Computed values

Al3As2P (P3m1, trigonal) by WC => electron effective mass 0.31 m₀
Si4C3Ge (Pmm2) by r2SCAN (remark: doubtful: the k-mesh, or the interpolation on it, may be too coarse) => first-shell Ge bond distance (max.) 2.335 Å
Al2NP (Pmn2_1, orthorhombic), +2% biaxial strain parallel to (001) by PBEsol => energy relative to the unstrained structure 9.799 meV atom⁻¹, average in-plane normal stress (+ tensile, − compressive) 5.275 GPa
NiCuAl (Cmcm) by PBEsol+SOC => density of states within about 0.2 eV of the Fermi energy 0.289 states/eV per atom
Tl2Au2Se3S (Amm2) by MACE-MPA-0 (machine-learned potential) => mean atomic volume 29.5 Å³ per atom
germanium dioxide (Pna2_1, orthorhombic), under uniaxial strain of +0.5% in the [100] direction by r2SCAN => lowest optical phonon frequency at Γ (imaginary shown as negative) 88.07 1/cm, mean electronic dielectric constant ε_∞ 2.682, isotropically averaged refractive index n(λ → ∞) 1.638; vs measured: unstrained GeO2 (P42/mnm): electronic permittivity = 4.4 (along c); unstrained GeO2 (quartz, P3121): refractive index = 1.735
In4LaY (F-43m, cubic) by WC => lowest optical phonon frequency at Γ (imaginary shown as negative) 34.14 1/cm
In3AsSb2 (Imm2, orthorhombic) by LDA => computed VBM–CBM gap 0.00 eV
Zn6Se5O (Pm, monoclinic) by SevenNet-0 (machine-learned potential) (remark: without LO-TO splitting) => maximum zone-center phonon frequency (no LO-TO splitting) 396 1/cm
KNaMg2As2 (P4mm, tetragonal) by r²SCAN+D3(BJ) => computed minimum direct energy gap 1.560 eV
PNO (I2_12_12_1, orthorhombic), biaxially strained by +2% in the (010) plane, cell otherwise fixed by r2SCAN => lowest optical phonon frequency at Γ (imaginary shown as negative) 212.4 1/cm
Sc2PSe (P4/mmm, tetragonal), constrained to the Sc2AsSe lattice by PBEsol => phonon-limited basal-plane resistivity at 300 K 20.64 uOhm cm, e-ph resistivity at 300 K (I ∥ c) 19.89 uOhm cm, λ 0.323, mean free path of electrons at 300 K 7.415 nm